hafnium cobalt germanide (HfCoGe) (Pnma, No. 62) | BEEF-vdW | theoretical band gap: 0.0 eV
La2Rh2PdSi3 (Amm2) | r²SCAN | theoretical band gap: 0.0 eV
La-Zn-Al compound La<sub>2</sub>Zn<sub>5</sub>Al<sub>3</sub> (P-4m2, No. 115), at 3 GPa | HISS+SOC | theoretical band gap: 0.0 eV
AgAlS2 (Amm2) | r²SCAN | theoretical band gap: 0.3 eV [measured: AgAlS2 (I-42d): band gap = 3.19 eV (the energy of the direct band-edge exciton, at 300 K, by thermoreflectance spectroscopy, on a single crystal)]
8H-ZnS (P6<sub>3</sub>mc, No. 186), started as P63mc | PBEsol+D3(BJ) | theoretical band gap: 2.2 eV [measured: band gap = 3.83 eV (8H)]
gold copper gallium telluride (AuCu<sub>2</sub>GaTe<sub>4</sub>) (Pmm2, No. 25) | HSE | theoretical band gap: 0.0 eV
hafnium zirconium niobium nitride (Hf<sub>2</sub>Zr<sub>2</sub>NbN<sub>5</sub>) (R-3m, No. 166), on the lattice of Hf2Ti2NbN5 | HISS | theoretical band gap: 0.0 eV
Ge<sub>4</sub>SSe<sub>6</sub>Te (P3m1, No. 156), on the lattice of Pt4SSe6Te | r²SCAN+SOC | theoretical band gap: 0.0 eV